AuPdGa2 in Fm-3m; PBE (remark: without LO-TO splitting); highest-frequency Γ mode without LO–TO splitting: 136 1/cm
Mg₂CdSnO₄ in Pm, monoclinic; rev-vdW-DF2 (remark: without LO-TO splitting); highest-frequency Γ mode without LO–TO splitting: 600 1/cm
hexagonal H₂CdO₂, -0.5% uniaxial deformation along [0001]; MACE-MPA-0+D3(BJ) (machine-learned potential) (remark: without LO-TO splitting); highest-frequency Γ mode without LO–TO splitting: 3713 1/cm; vs measured: unstrained H2CdO2 (P-3m1): highest zone-centre phonon = 3607 cm⁻¹ (powder, infrared absorption)
AlSnTe₂ in P4/mmm, tetragonal; r²SCAN (remark: without LO-TO splitting); highest-frequency Γ mode without LO–TO splitting: 98 1/cm
Fe₅MnO₈ in F4̄3m, cubic; SevenNet-l3i5 (machine-learned potential) (remark: without LO-TO splitting); highest-frequency Γ mode without LO–TO splitting: 626 1/cm
BiVC₂ in P6₃mc, hexagonal, -2.4% isotropic strain within the (0001) plane; PBE+D3(BJ) (remark: without LO-TO splitting); highest-frequency Γ mode without LO–TO splitting: 743 1/cm
LaScAl₂O₆ in I4̄2m, tetragonal; PBEsol (remark: without LO-TO splitting); highest-frequency Γ mode without LO–TO splitting: 766 1/cm
LiNbS₃ in R3c, rhombohedral; PBE (remark: without LO-TO splitting); highest-frequency Γ mode without LO–TO splitting: 437 1/cm
ordered Cd₀.₅Zn₀.₅Se in P6₃mc, hexagonal, +3% isotropic strain within the (0001) plane; Stillinger-Weber (force field) (remark: without LO-TO splitting); highest-frequency Γ mode without LO–TO splitting: 305 1/cm
Ag₂GaAlS₄ in I4̄, tetragonal; PET-OMAD-S (machine-learned potential) (remark: without LO-TO splitting); highest-frequency Γ mode without LO–TO splitting: 420 1/cm
WS₂ in P6₃/mmc, hexagonal, +3.6% biaxial strain parallel to (0001), zero out-of-plane strain; PBE+D3(BJ) (remark: without LO-TO splitting); highest-frequency Γ mode without LO–TO splitting: 418 1/cm; vs measured: WS2 (P63/mmc): highest zone-centre phonon = 438 cm⁻¹ (at 300 K, by infrared reflectance, on a pressed pellet)
TiC in Fm3̄m, cubic, cell parameters taken from VC; PBE (remark: without LO-TO splitting); highest-frequency Γ mode without LO–TO splitting: 642 1/cm
wurtzite CdSe in P6₃mc, hexagonal, -1.6% isotropic strain within the (112̄0) plane; PET-OMAD-S (machine-learned potential) (remark: without LO-TO splitting); highest-frequency Γ mode without LO–TO splitting: 190 1/cm
Y₂SSe₂ in P6̄m2, hexagonal, +2% isotropic strain within the (0001) plane; PBEsol (remark: without LO-TO splitting); highest-frequency Γ mode without LO–TO splitting: 343 1/cm
SrHfP₂ in R3̄m, rhombohedral, external pressure of 1.5 GPa; PBEsol (remark: without LO-TO splitting); highest-frequency Γ mode without LO–TO splitting: 332 1/cm
CuInS₂ in P3m1, trigonal, cell parameters taken from CuInSe₂; PET-MAD-S 1.6 (machine-learned potential) (remark: without LO-TO splitting); highest-frequency Γ mode without LO–TO splitting: 315 1/cm; vs measured: unstrained CuInS2 (I-42d): highest zone-centre phonon = 328 cm⁻¹ (infrared spectroscopy)